First-principles data

Compound & Space group & Theory & Remark & Computed E_gap [eV] & measured \\
\hline
trigonal Cs₃YAsO₃(AsO₄) & P3m1 & HSE06 & - & 5.13 & - \\
rhombohedral Rb₂Sn₂O₃ & R3̄m & HSE06 & - & 1.74 & - \\
trigonal NaBa₂Pt & P3m1 & r²SCAN+rVV10 & - & 0.00 & - \\
orthorhombic BaLuInO₄ & Pnma & HSE06 & - & 4.34 & - \\
trigonal BaThI₆ & P3̄1c & HSE06 & - & 4.15 & - \\
LaNiBi2 & P4/nmm & r²SCAN & - & 0.00 & - \\
MgSb2As2 & P41212 & HSE06 & - & 0.94 & - \\
NdOCl & P4/nmm & r²SCAN & 4f levels left out & 5.18 & NdOCl (P4/nmm): band gap = 4.57 eV (nanostructure) \\
tetragonal CsRbNa₄O₃ & I4mm & HSE06 & - & 3.39 & - \\
monoclinic BaY₂Si₃O₁₀ & P2₁/m & DD-r²SCANH with spin-orbit coupling & - & 8.45 & - \\
orthorhombic Lu₂Te₃ & Fddd & HSE06 & - & 1.11 & - \\
Ca2CeO4 & Pbam & HSE06 & - & 4.13 & - \\
tetragonal ordered MgTe₀.₇₅Se₀.₂₅ & P4̄m2 & HSE06 & - & 3.06 & - \\
monoclinic CoNbO₄ & C2/m & HSE06 & - & 3.37 & - \\
orthorhombic ThIr₂B₂ & Fddd & PBE & - & 0.00 & - \\
TlGeCl2F & P21/m & HSE06 & - & 3.79 & - \\
W2ReSi6 & Immm & PBEsol & - & 0.00 & - \\
orthorhombic InGeI₃ & Pna2₁ & HSE06 & - & 2.13 & - \\
tetragonal BeB₂O₄ & I4̄2d & r²SCAN & - & 8.41 & - \\
tetragonal NaLaBe₄N₄ & I422 & HSE06 & - & 2.92 & - \\
monoclinic K₄ZnO₃ & Cc & HSE06 & - & 3.15 & - \\
La2Sb & I4/mmm & PBE & - & 0.00 & band gap = 0 eV (a metal, no gap) \\
cubic Ca₃PF₃ & Pm3̄m & HSE06 & - & 3.42 & - \\
cubic ordered Mg₀.₅Cd₀.₅Ag & Fm3̄m & PBE & - & 0.00 & - \\